We ran DFT (r2SCAN) on RbCoO2 (P63/mmc, hexagonal) and found that its formation energy is -1.29 eV per atom.

When Pd4Mg3Al (Im-3m, cubic) is calculated with SevenNet-0 (machine-learned potential), the volume is 15.6 Å³ per atom.

When Ir3Si (I4/mcm, tetragonal) (under biaxial strain of -3% in the (110) plane, other dimensions fixed) is calculated with DFT (PBEsol), the density of states within about 0.2 eV of the Fermi level is 0.509 states/eV per atom, the energy relative to the unstrained cell is 66.24 meV/atom and the mean in-plane stress, positive in tension is -27.57 GPa.

We ran DFT (PBEsol) on PtTaF6 (Fm-3m, cubic) and found that its volume is 19.8 Å³ per atom.

When CdAt2 (I-42d, tetragonal) is calculated with hybrid DFT (HSE06), the formation energy is -0.95 eV per atom.

When C14H16Cl2N2O6 (P-1, triclinic) (external pressure of 2 GPa) is calculated with B1WC, the calculated smallest direct gap is 2.524 eV.

When Mg2Zn2SSe2Te (Amm2, orthorhombic) is calculated with B1WC, the onset of strong absorption (10 per μm) is 3.812 eV, the reflectance at 589 nm is 17.80 %, the refractive index at 589 nm is 2.459, the extinction coefficient at 589 nm is 0.024, the refractive index at 193 nm is 2.568 and the extinction coefficient at 193 nm is 1.960.

We ran DFT (PBEsol) on Co2CuPtNi2Si6 (Pm, monoclinic) and found that its volume is 13.1 Å³ per atom.

We ran hybrid DFT (HSE06) on BaSiBi2 (Cmcm, orthorhombic) (remark: doubtful) and found that its density of states within about 0.2 eV of the Fermi level is 0.306 states/eV per atom.

When Ag2TaPO6 (C2/m, monoclinic) is calculated with MS0 (remark: doubtful: it includes the strain energy of another functional's geometry), the formation energy is -1.90 eV per atom.

We ran DFT (r2SCAN) on Ag2ZnSiO4 (Pc, monoclinic) and found that its volume is 13.0 Å³ per atom. Experimentally, it has a volume of 12.98 Å³/atom (diffraction).

We ran hybrid DFT (HSE06) on MgTlAlTe4 (I-4, tetragonal) (lattice parameters set to MgInAlTe4 values) and found that its calculated band gap is 1.23 eV.